Computed values

* kotulskite (PdTe) (space group P63/mmc, No. 194): GGA-PBEsol mean density of states in a window of roughly ±0.4 eV centred on E_F 0.508 states/eV per atom
* Hf4GePN2 (space group P-6m2), neutral P vacancy, 32-atom cell: LDA mean density of states in a window of roughly ±0.4 eV centred on E_F 0.412 states/eV per atom
* Mg2WPd9 (space group P4/mmm), neutral Pd-on-W antisite, 48-atom cell: r²SCAN mean density of states in a window of roughly ±0.4 eV centred on E_F 0.748 states/eV per atom
* Zr4RhGe (space group I422, No. 97), Sn substitutional on Ge (Sn_Ge), 1 out of 4: BEEF-vdW mean density of states in a window of roughly ±0.4 eV centred on E_F 1.037 states/eV per atom
* Sr2MnReSi2 (space group P-4m2): HSE mean density of states in a window of roughly ±0.4 eV centred on E_F 0.457 states/eV per atom, near-E_F spin polarization 6.36 %, maximum site-projected spin moment 3.801 μB
* In5AlN4As2 (space group P3m1, No. 156): BEEF-vdW mean density of states in a window of roughly ±0.4 eV centred on E_F 0.156 states/eV per atom
* SrCoSi (space group P4/nmm), neutral N interstitial, 24-atom cell: GGA-PBEsol mean density of states in a window of roughly ±0.4 eV centred on E_F 0.577 states/eV per atom
* D03 Fe3Ga (space group Fm-3m, No. 225): GGA-PBEsol mean density of states in a window of roughly ±0.4 eV centred on E_F 0.993 states/eV per atom, near-E_F spin polarization -24.18 %, maximum site-projected spin moment 2.408 μB [lab value: ordered moment 2.5 μB (for Fe)]
* Y8C4Bi (space group C2/m): HSE mean density of states in a window of roughly ±0.4 eV centred on E_F 0.564 states/eV per atom
* Ru2Ni6Si3Ge (space group Pm): r²SCAN mean density of states in a window of roughly ±0.4 eV centred on E_F 0.578 states/eV per atom, excess enthalpy over a mechanical mixture of Pmc21 RuNi3Ge2 and Pmc21 RuNi3Si2 -6.903 meV atom⁻¹
* Pd2Pt6Si (space group Immm, No. 71): SOGGA mean density of states in a window of roughly ±0.4 eV centred on E_F 0.934 states/eV per atom
* CrTi3C2N2 (space group P4mm, No. 99): GGA-PBEsol mean density of states in a window of roughly ±0.4 eV centred on E_F 0.309 states/eV per atom, maximum site-projected spin moment 1.881 μB
* IrPtNi2Al4 (space group Cm), Cu substituting for Ni (next to 8 Al, 4 Ir, 1 Ni and 1 Pt), 1 in 8: SCAN+rVV10 mean density of states in a window of roughly ±0.4 eV centred on E_F 0.394 states/eV per atom
* Sr2Ti2O5 (space group P4/mmm, No. 123), neutral Ti vacancy defect (Vac_Ti), 36-atom host supercell: r²SCAN mean density of states in a window of roughly ±0.4 eV centred on E_F 0.316 states/eV per atom
* Sc8CN3 (space group R-3m, No. 166), Ta substitutional on Sc (Ta_Sc) (next to 3 N), 1 out of 16: GGA-PBEsol mean density of states in a window of roughly ±0.4 eV centred on E_F 0.665 states/eV per atom
* Mg2NiAu4 (space group I4/mmm, No. 139): r²SCAN mean density of states in a window of roughly ±0.4 eV centred on E_F 0.297 states/eV per atom
* CaScZn4 (space group F-43m), Zr substituting for Sc, 1 in 4: vdW-DF mean density of states in a window of roughly ±0.4 eV centred on E_F 0.584 states/eV per atom
* Ti2Ge (space group P4/nmm), neutral H interstitial, 24-atom cell: r²SCAN mean density of states in a window of roughly ±0.4 eV centred on E_F 0.797 states/eV per atom
* La2Pt4GaAl3 (space group P-4m2, No. 115): MVS mean density of states in a window of roughly ±0.4 eV centred on E_F 0.671 states/eV per atom
* Ni14GaAl (space group P4/mmm, No. 123), neutral Al antisite on the Ni site (Al_Ni) (site 3 of 5), 32-atom host supercell: r²SCAN mean density of states in a window of roughly ±0.4 eV centred on E_F 0.911 states/eV per atom, near-E_F spin polarization -61.24 %, total spin moment per cell 14.67 μB, maximum site-projected spin moment 0.857 μB
* NbMoWPt2Si6 (space group Cm): HSE12s mean density of states in a window of roughly ±0.4 eV centred on E_F 0.353 states/eV per atom, excess enthalpy over a mechanical mixture of Cm NbMo2Pt2Si6 and Cm NbW2Pt2Si6 0.849 meV atom⁻¹
* ScZr2Au6 (space group C2/m, No. 12), neutral Sc antisite on the Au site (Sc_Au) (next to 5 Au, 3 Sc and 2 Zr), 27-atom host supercell: r²SCAN (remark: doubtful: the average over energy may be far from the value at the Fermi level itself, and can even change the other way) mean density of states in a window of roughly ±0.4 eV centred on E_F 0.551 states/eV per atom
* Zr3VN4 (space group R-3m), Bi substituting for V, 1 in 4: r²SCAN mean density of states in a window of roughly ±0.4 eV centred on E_F 0.357 states/eV per atom, near-E_F spin polarization 18.99 %, total spin moment per cell 6.769 μB, maximum site-projected spin moment 2.086 μB
* Ca3Ag2Al9 (space group C2/m): PBEsol+D3(BJ) mean density of states in a window of roughly ±0.4 eV centred on E_F 0.278 states/eV per atom